Crystal, Symmetry, System, Method, Result, lab value
cyclododecasulfur (S), -, under 3 GPa, rev-vdW-DF2, volume 21.5 Å³/atom, S (Pnnm) at ambient pressure: volume 26.05 Å³/atom (diffraction)
Pb4SnSe2Te3, Imm2, +3% biaxial strain in the (010) plane, PBEsol, mean electron effective mass 0.13 m_e, -